[PET-OMAD-S (machine-learned potential)] tetragonal ordered Cd0.2Hg0.8Te (I-4, #82) (remark: without LO-TO splitting): top zone-centre optical mode = 147 cm^-1; vs observed: Cd0.2Hg0.8Te (alloy, F-43m): highest zone-centre phonon = 154.2 cm⁻¹ (film, 30 K, far-infrared reflectivity)
[DFT-PBEsol] cubic TaSn2ScO6 (Fm-3m, #225) (remark: without LO-TO splitting): top zone-centre optical mode = 863 cm^-1